Crystal  Space group  Case  Theory  Remark  Result  lab value
Ni2Mn  P-3m1  -  GGA-PBEsol  not the ground state; without LO-TO splitting  highest phonon wavenumber at q = 0 (without LO–TO splitting) 274 cm⁻¹  -
ordered TiI2.5Br0.5  Cm  -  PBEsol+DMFT  -  largest screened d-shell local moment in the paramagnetic phase 1.028 Bohr magnetons; largest instantaneous d-shell magnetic moment 1.497 Bohr magnetons  -
In2BSbAs2  Imm2  -  SevenNet-l3i5 (machine-learned potential)  without LO-TO splitting  highest phonon wavenumber at q = 0 (without LO–TO splitting) 491 cm⁻¹  -
ordered Mg0.25Hg0.5Zn0.25Se  Aem2  -  MACE-MPA-0 (machine-learned potential)  -  volume 28.0 Å³ per atom  -
L12 Ag3In  -  +2.4% uniaxial deformation along [111]  LDA  -  electronic DOS in a window of about ±0.2 eV centered on the Fermi energy 0.303 states/eV per atom; Fermi velocity averaged over the Fermi surface 12.17 10⁵ m/s; ΔE vs. the undeformed cell 4.567 meV atom⁻¹; uniaxial tensile stress (negative in compression) 3.384 GPa  -
Ca2Pd3AgSn4  P-4m2  -  MACE-MPA-0 (machine-learned potential)  -  second-order elastic constant C44 7.92 GPa; ν (Hill average) 0.424; longitudinal sound speed in the polycrystalline material 3.383 km/s; aggregate shear-wave velocity VS 1.228 km/s; ΘD (elastic) 145.1 K  -
Ba2NiCuAs2  P-6m2  -  r²SCAN  -  enthalpy of formation -0.86 eV/atom  -
scandium(III) selenide  Fddd  -  r²SCAN  -  volume 24.3 Å³ per atom  -
A15 Mo3Si  Pm-3n  -  OFR2  -  volume 14.5 Å³ per atom  volume = 14.64 Å³/atom (diffraction)
C4H5BrN2O  P-1  (001) plane strained biaxially by -1%  HSE06+BSE  -  binding energy of the lowest Q = 0 exciton 1.691 eV; optical gap (lowest bright exciton) 3.841 eV; index of refraction at 589 nm (excitons included) 1.823  -
Cs2TlRhCl6  Fm-3m  -  rSCAN  -  electron band mass 0.47 mₑ  -
ordered In0.8Al0.2P0.2As0.8  Cm  (001) plane strained biaxially by +2%  GGA-PBEsol  -  ΔE vs. the undeformed cell 6.294 meV atom⁻¹; mean in-plane stress (negative in compression) 1.879 GPa  -
InB2N2Sb  P3m1  -  N12-SX  -  electronic DOS in a window of about ±0.2 eV centered on the Fermi energy 0.122 states/eV per atom  -
CoNi2Ga  P4/mmm  -3% biaxial strain in the (001) plane, other dimensions held  LDA (VWN)  -  total magnetic moment per atom 0.41 μ_B/atom  -
AlB4NP4  R3m  -  LDA  -  electronic DOS in a window of about ±0.2 eV centered on the Fermi energy 0.191 states/eV per atom  -
LaMnSbO6  P312  external pressure of 6 GPa  PBEsol+U  doubtful  orientationally averaged effective hole mass (harmonic average) 3.267 mₑ  -
Mn6Ge2P  P-62m  ferromagnetic order  r²SCAN  doubtful: it relaxed to a cell whose proportions differ from the given one's by over 8%  calculated band-gap energy 0.00 eV  -
AgScPt2Ga2  P-3m1  -  PET-MAD-S 1.6 (machine-learned potential)  -  compression modulus 133 GPa  -
Mg2Sc2Li  I4/mmm  (100) plane strained biaxially by +3%  GGA-PBEsol  -  volume 22.3 Å³ per atom  -
GeSnSTe  P2/m  -  r²SCAN  -  enthalpy of formation -0.14 eV/atom  -
C5H8F4N2O  C2/c  (001) plane strained biaxially by +0.75%  rVV10  -  ΔE vs. the undeformed cell 0.079 meV atom⁻¹; mean in-plane stress (negative in compression) 0.201 GPa  -
TaCr2AlC2  P6_3/mmc  -  GGA-PBEsol  -  volume 11.2 Å³ per atom  -
NiPdZn10  Imm2  -  HSE  -  electronic DOS in a window of about ±0.4 eV centered on the Fermi energy 0.234 states/eV per atom  -
PbSi7C3Ge5  R3m  external pressure of 4 GPa  HSE12  -  volume 17.3 Å³ per atom  -
KHBr2  I4/mcm  +3% [001]/[100] shear strain  BEEF-vdW  -  electron band mass 0.38 mₑ  -
antimony selenobromide  P6_3mc  same cell size and shape as SbSeCl  GW (G₀W₀@PBE)  -  calculated band-gap energy 1.21 eV  unstrained SbSeBr (SbSI type, Pnma): band gap = 1.84 eV
Ti2Pt2In  P4/mbm  -  LAK  doubtful  optical constant n at 589 nm 3.513  -
PbCd2SnTe4  Pmmm  -  mBEEF  -  volume 30.4 Å³ per atom  -
Al6PAs5  R3  -  GFN1-xTB (tight binding)  -  GH 29.75 GPa; Young's modulus (Voigt–Reuss–Hill average) 77.80 GPa; second-order elastic constant C11 109.8 GPa; second-order elastic constant C12 52.43 GPa; second-order elastic constant C13 36.78 GPa; second-order elastic constant C33 136.0 GPa  -
TiCo3  R-3m  on the lattice of WCo3  PBEsol+DMFT  -  largest screened d-shell local moment in the paramagnetic phase 0.398 Bohr magnetons; largest instantaneous d-shell magnetic moment 1.621 Bohr magnetons; mass enhancement factor 1.575  -
SrMg6Al2  P4/mmm  -  PET-OMAD-S (machine-learned potential)  -  compression modulus 37 GPa  -
GaB3P2Sb2  Amm2  -  GGA-PBEsol  -  lowest ω_opt(Γ) (< 0 if imaginary) 43.22 cm⁻¹  -